First-principles data

DFT-PBEsol run on Ba5LiZn4 (P4/mmm) finished: E_form = -0.10 eV/atom
MACE-MPA-0 (machine-learned potential) run on orthorhombic perovskite CaVO3, at 2 gigapascals finished: V/N = 11.2 Å3/atom
r2SCAN+D3(BJ) run on C10H9NO2 (P21), at 2 GPa finished: maximum distance from O to its first-shell neighbors = 1.215 Å, ΔV/V0 = -10.77 %
DFT-HSE06 run on Er1 K1 S2 (P6_3/mmc, no. 194) finished: V/N = 25.6 Å3/atom [experiment: Er1 K1 S2 (R-3m): volume 25.17 Å³/atom (296 K, diffraction)]
r2SCAN+rVV10 run on Ca1 F1 O1 (C2/m, no. 12), +2.4% isotropic strain within the (001) plane finished: total energy per atom referenced to zero strain = 6.705 meV/atom, mean in-plane stress (negative in compression) = 3.368 GPa
DFT-HSE06 run on Ge1 In2 S5 (P1, no. 1) finished: V/N = 28.8 Å3/atom
PET-OMat-S (machine-learned potential) run on Nb4 Rh5 V1 (P4/mmm, no. 123), +1.5% isotropic strain within the (001) plane finished: V/N = 15.8 Å3/atom
DFT-PBEsol run on Hf3 N8 Si3 (R3, no. 146), +3% isotropic strain within the (0001) plane finished: hole effective mass (harmonic mean over directions) = 1.661 m0, total energy per atom referenced to zero strain = 17.65 meV/atom, mean in-plane stress (negative in compression) = 7.548 GPa
HSEsol run on Rh1 V1 (Pmma, no. 51) finished: V/N = 12.9 Å3/atom [experiment: Rh1 V1 (P4/mmm): volume 13.58 Å³/atom (diffraction)]
DFT-r2SCAN run on Ge1 Si13 (Cm, no. 8), at 0.5 gigapascals finished: maximum distance from Si to its first-shell neighbors = 2.393 Å, ΔV/V0 = -0.515 %
AM05 run on BaPd2Zn (Pmmn) (remark: doubtful) finished: average DOS within approximately ±0.2 eV of the Fermi level = 0.410 states/eV per atom
EAM (force field) run on TaTiPt10 (C2/m) (remark: without LO-TO splitting) finished: highest Γ-point phonon frequency = 238 cm⁻¹
PET-OMat-S (machine-learned potential) run on TaNbCN (R-3m), +2.4% uniaxial strain along [0001] finished: V/N = 11.3 Å3/atom
AM05 run on InBr (Cmcm), -1.5% biaxial strain in the (010) plane (remark: without LO-TO splitting) finished: highest Γ-point phonon frequency = 89 cm⁻¹
DFT-r2SCAN run on Mg1 Sc4 Se8 Zn1 (F-43m, no. 216), +0.5% isotropic strain within the (001) plane finished: V/N = 24.5 Å3/atom
optPBE-vdW run on Cu1 Ir3 Si4 Zr2 (P-4m2, no. 115), +2% isotropic strain within the (001) plane (remark: doubtful) finished: total energy per atom referenced to zero strain = 3.708 meV/atom
DFT-PBEsol run on F1 Fe1 O1 (P4_12_12, no. 92) (remark: not the ground state; doubtful) finished: shear modulus (VRH average) = 57.59 GPa, E_Hill = 142.8 GPa, C11 = 134.0 GPa, C12 = 66.08 GPa, C13 = 65.93 GPa, C33 = 164.4 GPa
DFT-PBEsol run on C1 Fe6 N2 (P-31m, no. 162), at 15 gigapascals finished: average DOS within approximately ±0.2 eV of the Fermi level = 1.003 states/eV per atom, spin polarization near EF = -46.67 %, largest local magnetic moment (spin contribution) = 1.250 μ_B
DFT-PBEsol run on S1 Se1 Si1 (P4/mbm, no. 127) finished: V/N = 18.4 Å3/atom
DFT-PBEsol run on Sc3Ru2Zn4 (C2/m) (remark: without LO-TO splitting) finished: highest Γ-point phonon frequency = 278 cm⁻¹
DFT-r2SCAN run on Cu1 Ni5 (P4/mmm, no. 123) finished: magnetic moment = 0.56 Bohr magnetons per atom
HSE06+BSE run on C2H3P (Cmc21), on the lattice of C2H3As finished: exciton binding energy (lowest direct state) = 2.807 eV, energy of the first bright exciton = 3.963 eV
DFT-HSE06 run on Mo1 S4 Sn1, nanosheet, in-plane strain: +3.2%, biaxial finished: electron affinity (EA) = 6.01 eV
DFT-HSE06 run on Ba4 Cu1 (Fdd2, no. 43) finished: theoretical band gap Eg = 0.00 eV
DFT-PBEsol run on Cs2 I6 Se1 (Fm-3m, no. 225) (remark: doubtful) finished: ε(0) = 11.5
OFR2 run on Ga4 N2 P1 Sb1 (R3m, no. 160), at the lattice parameters of Al4N2PSb finished: average DOS within approximately ±0.2 eV of the Fermi level = 0.178 states/eV per atom
DFT (LDA) run on In2 O4 Sr1 (R-3m, no. 166) (remark: doubtful: it includes the strain energy of another functional's geometry) finished: E_form = -2.18 eV/atom
DFT-HSE06 run on Al5 As4 B2 Bi3 (R3m, no. 160), at 4 gigapascals finished: theoretical band gap Eg = 0.00 eV
DFT-r2SCAN run on Au1 Co1 Fe1 V1 (Pmmm, no. 47) (remark: doubtful) finished: magnetic moment = 0.40 Bohr magnetons per atom
HSE06+D3 run on C14H14N4O6 (P-1, no. 2), +1.2% uniaxial deformation along [010] finished: V/N = 9.0 Å3/atom [experiment: unstrained C14H14N4O6 (P-1): volume 9.09 Å³/atom (100 K, diffraction)]
DFT-PBEsol run on Cs1 Ge2 H6 K1 (Pm, no. 6), at the lattice parameters of RbKGe2H6 finished: bulk modulus K = 18 GPa
HSEsol run on TaGeW2Si2 (Amm2), at 5 GPa finished: theoretical band gap Eg = 0.00 eV